Calculated properties

the RPA on the volume (on r2SCAN's orbitals) gives Nb3Co4B7 [Cmcm] a volume in the random-phase approximation of 9.28 A^3/atom. Experiment gives Nb3Co4B7 (Cmcm) a volume of 9.40 Å³/atom (diffraction).

HSE predicts that LaMoO4 [#15] has a bulk modulus calculated with the HSE06 hybrid functional of 124.8 GPa, a shear modulus calculated with the HSE06 hybrid functional of 53 GPa and a modulus of elasticity (HSE06) of 139 GPa.

HSE gives MgHgSn2P4 [#82] a calculated band gap of 1.4 eV.

r2SCAN+rVV10 predicts that antiperovskite Mg3SbN has a bulk modulus B of 88 GPa.

r²SCAN predicts that Co8Pt3 [#139] has a volume per atom of 12 A^3/atom.

G0W0@HSE06 predicts that CuVAs2S6 [#1] has a minimum direct quasiparticle gap within a single spin channel (G_0W_0, HSE06 starting point) of 1.75 eV, a splitting between majority- and minority-spin conduction band edges in HSE06-based G0W0 of 0.00 eV, an Eg (G0W0/HSE06) of 1.73 eV and an exchange splitting of the valence band maximum from G0W0 on top of HSE06 of 0.00 eV.

r²SCAN predicts that half-Heusler ZrPdSn has a k²_max (thickness-shear mode) of 0.1 %, a max. clamped-film piezoelectric constant e31,f of 0.11 C m⁻² and a maximum energy harvesting figure of merit e31,f²/ε of 0.1 GPa.

the RPA on formation and cohesion (on r2SCAN's orbitals) predicts that SrB4O7 [#31] has a RPA cohesive energy of 6.30 eV per atom and an E_f (RPA) of -2.88 eV per atom. When it is measured, the formation enthalpy is -2.8783 eV/atom (orthorhombic, 298 K).

r²SCAN gives the (021) surface of Ir4ZnAl3 [Pmmm] a surface energy γ of 2.6 J/m^2.

r²SCAN gives KNa2PS4 [#121] a G-modulus of 8 GPa and an E of 21.7 GPa.

r²SCAN gives elpasolite Rb2NaGaF6 a net spin moment of 0.0 Bohr magnetons per atom.

r²SCAN predicts that TmMn6Ga2Sn4 [#191] has a mass density of 7.90 g/cm3, a formation energy with respect to competing phases of 7 meV/atom and a total density of states (TDOS) at EF of 0.60 per eV per atom.